{"formula": "Cu₂ZnGeSe₄", "sg": "I-4", "xc": "revPBE", "volume [Å3/atom]": 23, "lab value": "Cu2ZnGeSe4 (I-42m): volume = 21.73 Å³/atom (diffraction)"}